formula & symmetry & case & functional & remark & result & measured \\
\hline
GeS & - & freestanding sheet & PW91 & - & conduction-band effective mass 0.41 m_0 & - \\
AlBNP & P-6m2 & ε$_{biax}$ = -1.6% in the (0001) plane & PBE+D3(BJ) & without LO-TO splitting & highest phonon wavenumber at q = 0 (without LO–TO splitting) 1083 1/cm & - \\
Ca$_{2}$Sb & I4/mmm & - & PET-OMAD-S (machine-learned potential) & - & atomic volume 30 A^3/atom & Ca2Sb (I4mm): volume = 30.04 Å³/atom (diffraction) \\
rock-salt AsTm & - & - & DFT-PBEsol & - & D$_{calc}$ 8.690 g/cc; average nearest-neighbor distance ⟨d$_{NN}$⟩ 2.856 Å; lattice parameter along the a axis 5.712 Å; average of the 6 shortest interatomic distances from the As site 2.856 Å & a = 5.711 Å (NaCl type) \\
TiTaCo8Cu2 & R3m & -3% uniaxial strain along [0001] & DFT-PBE & - & DOS within ~0.4 eV of E$_{F}$ 1.224 states/eV per atom; spin polarization ratio near the Fermi energy -46.86 %; largest atomic spin magnetic moment 1.060 μB & - \\
HfTiO4 & Pc & - & DFT-PBEsol & - & average of the 6 shortest interatomic distances from the Ti site 1.981 Å & - \\
Ti7V & P-6m2 & +1% biaxial strain in the (0001) plane & GFN1-xTB (tight binding) & - & atomic volume 18 A^3/atom & - \\
BiGa2N3 & P3m1 & - & PET-OMat-S (machine-learned potential) & - & atomic volume 15 A^3/atom & - \\
SSeW & - & freestanding sheet, ε$_{biax}$ = -1.6% in plane & DFT-PBEsol & - & average nearest-neighbor distance ⟨d$_{NN}$⟩ 2.434 Å; thickness between the outermost atoms 3.283 Å; minimum first-shell coordination distance d$_{min}$ of S 2.395 Å; longest S–X distance (X = first-shell neighbor) 2.395 Å & - \\
Ga$_{6}$NP$_{3}$Sb$_{2}$ & P3m1 & keeping the In$_{6}$NP$_{3}$Sb$_{2}$ lattice & DFT-PBEsol & - & calculated electronic band gap 0.0 eV & - \\
ordered ZrGe$_{0.75}$Sn$_{0.25}$ & P3m1 & - & DFT-PBEsol & - & lattice parameter along the a axis 3.569 Å; c-axis lattice parameter 15.47 Å; D$_{calc}$ 6.827 g/cc; average nearest-neighbor distance ⟨d$_{NN}$⟩ 2.692 Å; minimum first-shell coordination distance d$_{min}$ of Zr 2.717 Å; longest Zr–X distance (X = first-shell neighbor) 3.569 Å & - \\
Cr$_{3}$GeNa$_{3}$O$_{8}$ & P2/m & ε_[010] = -1%, uniaxial & PET-OMat-S (machine-learned potential) & - & atomic volume 11 A^3/atom & - \\